cubic Ba2TiSnO6 (space group Fm-3m, #225) by AM05 (remark: doubtful: the cell and its end members may not have kept one structure) → ΔH_mix relative to BaSnO3 (Pm-3m) and BaTiO3 (Pm-3m) -14.73 meV/atom
trigonal Sn2PtS6 (space group P-3m1, #164) by r²SCAN → hole effective mass (harmonic mean over directions) 2.397 m_0
1T-vanadium ditelluride (space group P-3m1, #164), biaxially strained by -1.5% in the (0001) plane by HSE06+D3(BJ) → mean atomic volume 23.5 A^3/atom; vs measured: unstrained VTe2 (C2/m): volume = 24.47 Å³/atom (diffraction)
In2AlP2N (space group Cm) by PET-OMat-S (machine-learned potential) → bulk modulus K 81 GPa
tetragonal BeHgZn2S4 (space group I-42m, #121) by LDA → formation energy -0.80 eV/atom
trigonal SrOsRuO6 (space group P312, #149) by r²SCAN (remark: doubtful) → ΔH_mix relative to SrRu2O6 (P-31m) and SrOs2O6 (P-31m) -36.14 meV/atom
triclinic HfZrTiTe3S3 (space group P1, #1) by HSE06+D3(BJ) → formation energy -1.33 eV/atom
cubic lutetium dihydride by optPBE-vdW → calculated band-gap energy 0.00 eV; vs measured: band gap = 0 eV (a metal, no gap)
tetragonal MgBeSi2As4 (space group I-4, #82) by BEEF-vdW (remark: without LO-TO splitting) → maximum zone-center phonon frequency (no LO-TO splitting) 464 cm-1
tetragonal Rb2TiBrCl5 (space group I4mm, #107) by GGA-PBEsol → static dielectric constant ε0 8.8
tetragonal LaIr2Al2B (space group P4/mmm, #123) by MACE-MPA-0 (machine-learned potential) → elastic stiffness constant C44 67.05 GPa, Poisson's ratio (Hill) 0.289, longitudinal wave speed cL in a polycrystal 4.763 km s⁻¹, vt (polycrystal) 2.594 km s⁻¹, ΘD (elastic) 335.3 K
orthorhombic Mn2OsSi (space group Pmmm, #47), (100) biaxial strain, ε∥ = +2.4%, ε⊥ = 0 by MACE-MPA-0 (machine-learned potential) (remark: without LO-TO splitting) → maximum zone-center phonon frequency (no LO-TO splitting) 272 cm-1
tetragonal Au2InGaTe4 (space group I-42m, #121), using the Ag2InGaTe4 cell parameters by HISS → calculated band-gap energy 0.19 eV
tetragonal CsGaS2 (space group I4/mcm, #140) by GGA-PBEsol → formation energy -1.00 eV/atom
tetragonal Ti5Ru (space group P4/mmm, #123) by GGA-PBEsol → average DOS within approximately ±0.2 eV of the Fermi level 1.363 states/eV per atom, VRH shear modulus G 61.19 GPa, VRH-averaged elastic modulus E 160.0 GPa, elastic stiffness constant C11 257.5 GPa, elastic stiffness constant C12 77.98 GPa, elastic stiffness constant C13 106.4 GPa
Zr3ScAu4 (space group I4mm) by GGA-PBEsol → formation energy -0.59 eV/atom
tetragonal MnCo2AuN (space group P4/mmm, #123) by r²SCAN (remark: doubtful: two programs disagree under PBEsol; without LO-TO splitting) → maximum zone-center phonon frequency (no LO-TO splitting) 640 cm-1
rhombohedral In3Al2P2As3 (space group R3m, #160) by B3LYP → mean atomic volume 26.1 A^3/atom
rhombohedral CsInC2S6 (space group R-3, #148) by GGA-PBEsol → elastic stiffness constant C13 14.30 GPa, elastic stiffness constant C33 37.36 GPa, elastic stiffness constant C44 4.87 GPa, Poisson's ratio (Hill) 0.313, longitudinal wave speed cL in a polycrystal 3.531 km s⁻¹, vt (polycrystal) 1.842 km s⁻¹
La2Ni2Zn (space group Immm) by LDA → average DOS within approximately ±0.2 eV of the Fermi level 0.843 states/eV per atom
tetragonal Mg4RhNi (space group I422, #97) by r²SCAN → mean atomic volume 17.6 A^3/atom
rhombohedral MgZn2In2O6 (space group R3m, #160), biaxially strained by -2% in the (11-20) plane by HSE06 → calculated band-gap energy 2.54 eV
rhombohedral MgGa2TiO6 (space group R3, #146), using the MgAl2TiO6 cell parameters by HSE06 → calculated lowest direct bandgap 5.489 eV
rhombohedral Al5N2As2Sb (space group R3m, #160) by r²SCAN+SOC (remark: doubtful) → average DOS within approximately ±0.2 eV of the Fermi level 0.062 states/eV per atom
monoclinic sulfur trioxide (space group P21/c, #14) by optPBE-vdW → lowest optical-branch frequency at the BZ center (negative for an imaginary mode) 48.51 cm-1
B20 nickel monosilicide by GGA-PBEsol (remark: doubtful: the average over energy may be far from the value at the Fermi level itself, and can even change the other way) → average DOS within approximately ±0.2 eV of the Fermi level 0.333 states/eV per atom
tetragonal Hf4Ge4Se3S (space group I4mm, #107) by r²SCAN → formation energy -1.08 eV/atom
tetragonal AgIn2PSe2 (space group I-4m2, #119), biaxially strained by -0.5% in the (001) plane by GGA-PBEsol → mean atomic volume 26.6 A^3/atom
tetragonal Pb3Sn2SeTe4 (space group I4mm, #107), +2.4% strain applied along the [100] axis by GGA-PBEsol (remark: without LO-TO splitting) → maximum zone-center phonon frequency (no LO-TO splitting) 121 cm-1
B3 zinc oxide, (110) biaxial strain, ε∥ = +1.6%, ε⊥ = 0 by r²SCAN → calculated band-gap energy 1.04 eV; vs measured: unstrained ZnO (zinc blende, F-43m): band gap = 3.27 eV
hexagonal Zr6HfAl (space group P-6m2, #187) by HSE06 → average DOS within approximately ±0.2 eV of the Fermi level 0.548 states/eV per atom, VRH shear modulus G 52.56 GPa, VRH-averaged elastic modulus E 134.5 GPa, elastic stiffness constant C11 167.8 GPa, elastic stiffness constant C12 69.39 GPa, elastic stiffness constant C13 62.48 GPa
orthorhombic CdZn3S3Se (space group Pmm2, #25) by SevenNet-l3i5+D3(BJ) (machine-learned potential) → lowest optical-branch frequency at the BZ center (negative for an imaginary mode) 51.05 cm-1